DFT results

At the r2SCAN+U level, Cu2CoO4 (Fd-3m) shows a copper electric field gradient (Vzz) of -0.68 ×10²¹ V/m², an EFG asymmetry parameter η at the Cu site of 0.00, an absolute value of the nuclear quadrupole coupling constant of copper of 3.63 MHz, a maximum copper nuclear quadrupole resonance (NQR) frequency of 1.82 MHz, a cobalt electric field gradient (Vzz) of 0.00 ×10²¹ V/m² and an oxygen electric field gradient (Vzz) of 1.91 ×10²¹ V/m².

According to r2SCAN+U shifted to the HSE06 gap, ordered W0.5Mo0.5F3 (R-3) has an ordinary refractive index at 589 nm of 1.70 and a refractive index nc at 589 nm of 1.73.

According to r2SCAN + spin-orbit coupling, Rb4Al2S5 (Pna21) has a r²SCAN energy gap with spin-orbit interaction of 3.81 eV.

According to DFT (r2SCAN), TiTaZn (Cmme) has a width of the hyperbolic region of 0.00 eV and an average imaginary part of the interband relative permittivity (800–2500 nm) of 46.

At the r2SCAN+rVV10 level, C10H14B2Cl4N2O4Pt (P-1) shows a boron 2p occupation number per atom of 1.3, a centroid of the occupied B 2p PDOS (E_VBM = 0) of -5.39 eV, a carbon 2p occupation number per atom of 2.8, a centroid of the occupied C 2p PDOS (E_VBM = 0) of -5.46 eV, an oxygen 2p occupation number per atom of 4.9 and a centroid of the occupied O 2p PDOS (E_VBM = 0) of -4.64 eV.

At the DFT (r2SCAN) level, FePd3 (Pmmn) shows a bulk modulus B of 184 GPa. Measurements on FePd3 (atomically ordered cubic (Cu3Au type), Pm-3m) find a bulk modulus of 188 GPa (single crystal, high-pressure single-crystal neutron diffraction).

At the DFT (r2SCAN) level, LaCo3SiB (P6/mmm) shows an electronic density of states at the Fermi level N(EF) of 0.33 per eV per atom.

According to r2SCAN + spin-orbit coupling, AuAlSe2 (Ibam) has a spin splitting ΔEVB of 0.00 meV, a k-linear spin-splitting coefficient of the valence band of 0.00 eV Å, a spin splitting of the conduction band of 0.00 meV and a spin-splitting parameter α of the conduction band of 0.00 eV Å.